First-principles data

CHGNet 0.3.0 (machine-learned potential) gives keatite (SiO2) (+0.75% uniaxial strain along [001]) a volume of 14.7 Å³/atom. Experiment gives unstrained SiO2 (P43212) a volume of 13.22 Å³/atom (293 K, diffraction). PBEsol gives La3Au2Sn4 (C2/m) a volume of 26.9 Å³/atom. r2SCAN gives InB6N4P3 (Imm2) a volume of 9.5 Å³/atom. SevenNet-l3i5 (machine-learned potential) gives HfPd2NiGe2 (P-4m2) a volume of 15.9 Å³/atom. PBEsol gives HfZr3Ti3Tl (P3m1) a volume of 20.0 Å³/atom. HSE06 gives L21 TiCu2Al a volume of 13.5 Å³/atom. As measured, it has a volume of 13.66 Å³/atom (diffraction). PET-MAD-S 1.6+D3(BJ) (machine-learned potential) gives CsNa2AsSe4 (I-42m) a volume of 31.1 Å³/atom. PET-MAD-S 1.6 (machine-learned potential) gives LiS8 (Cm) (at 1.5 GPa) a volume of 21.7 Å³/atom. PBEsol gives Nb3Mo3Ni2 (P4mm) a volume of 15.0 Å³/atom. HISS+SOC gives Pt5AgSi (P4/mmm) a volume of 15.4 Å³/atom. r2SCAN+D3(BJ) predicts that C2H7ClN4O5 (P21/c) has a volume of 9.2 Å³/atom. r2SCAN predicts that Mg3In2O6 (R3m) has a volume of 12.7 Å³/atom. r2SCAN predicts that La2PtAu (Pmc21) has a volume of 26.3 Å³/atom. r2SCAN+D3(BJ)-ATM gives CuInTe2 (I-42d) a volume of 29.9 Å³/atom. When it is measured, the volume is 29.33 Å³/atom (diffraction). r2SCAN gives V4Mo3Rh (P4/mmm) a volume of 14.2 Å³/atom. r2SCAN predicts that HfSiC2 (P63mc) has a volume of 13.1 Å³/atom.